Computed values

Within v2-sregTM, α-Ta2C (-4.5% biaxial strain in the (10-10) plane) (remark: doubtful) is found to have a mean Fermi velocity ⟨v_F⟩ of 4.199 10⁵ m/s.
ZrTiMn2Cu8Ga4 (I4/mmm) was studied in r2SCAN, where its mass density equals 7.909 g/cc, its average nearest-neighbor distance ⟨d_NN⟩ equals 2.570 Å, its a equals 5.989 Å, its unit cell dimension c equals 12.13 Å and its mean distance between the zirconium site and the 14 closest atoms equals 2.826 Å.
KCuF6 (R-3) was studied in PBEsol (remark: doubtful), where its ⟨ε_∞⟩ equals 3.892 and its long-wavelength refractive index n_∞ averaged over polarisation directions equals 1.973.
Within PBEsol, Ag4NpO5 (I4/m) is found to have a second-order elastic constant C33 of 243.0 GPa, a second-order elastic constant C44 of 25.89 GPa, a Poisson's ratio (Hill) of 0.374, a polycrystalline longitudinal sound velocity of 3.776 km s⁻¹, an isotropic aggregate V_S of 1.694 km s⁻¹ and a Debye temperature from elastic wave velocities of 235.4 K.
Within r²SCAN+SOC, BaRu2SiP (I4mm) (-2% uniaxial strain along [001]) is found to have a density of states within about 0.2 eV of the Fermi energy of 0.398 states/eV per atom, a total energy per atom referenced to zero strain of 1.400 meV/atom and a uniaxial stress (tension positive) of -1.220 GPa.
GaSbO4 (P1) was studied in PET-MAD-S 1.6+D3(BJ) (machine-learned potential), where its bulk modulus equals 151 GPa.
Within rev-vdW-DF2, MgZrO3 (P4mm) is found to have a heat of formation of -2.99 eV atom⁻¹.
Within LDA, Ru5Ni2Si2Ge2 (P3m1) is found to have an average volume per atom of 13.2 Å3/atom.
Within HSE06, NiMn2S4 (C2/m) (remark: not the ground state) is found to have a calculated band-gap energy of 0.00 eV.
Within r2SCAN, Al2SSe2 (I41md) (-1.2% uniaxial strain along [110]) is found to have an average volume per atom of 27.2 Å3/atom.
Within r2SCAN, Rb2AuNiF6 (Fm-3m) (remark: doubtful) is found to have a mean distance between the gold site and the 6 closest atoms of 2.285 Å.
In experiments on Ta2O5 (Pmmm), the volume is 12.73 Å³/atom (diffraction). Within PBEsol, Ta2O5 (Cmmm) is found to have an average volume per atom of 13.8 Å3/atom.
PbCaFeN2 (C2/m) was studied in PET-OMat-S (machine-learned potential), where its G_VRH equals 27.90 GPa, its E_VRH equals 73.37 GPa, its Poisson's ratio (Hill) equals 0.315, its polycrystalline longitudinal sound velocity equals 3.963 km s⁻¹, its isotropic aggregate V_S equals 2.060 km s⁻¹ and its Debye temperature from elastic wave velocities equals 268.4 K.
Within r²SCAN+rVV10, Pt3Pb3Se5Te (P3m1) (remark: doubtful: it includes the strain energy of another functional's geometry) is found to have a heat of formation of -0.28 eV atom⁻¹.
Zn4S2SeTe (Pm) (-1.6% biaxial strain in the (001) plane) was studied in r2SCAN, where its calculated band-gap energy equals 1.14 eV.
Within r2SCAN, Mg2Cd2ZnS5 (Imm2) is found to have an energy at which optical absorption first reaches 10 per micrometre of 3.847 eV, a reflectance R at λ = 589 nm of 16.12 %, a refractive index at 589 nm of 2.341, an extinction coefficient at 589 nm of 0.000, a refractive index at 193 nm of 2.444 and an extinction coefficient at 193 nm of 1.539.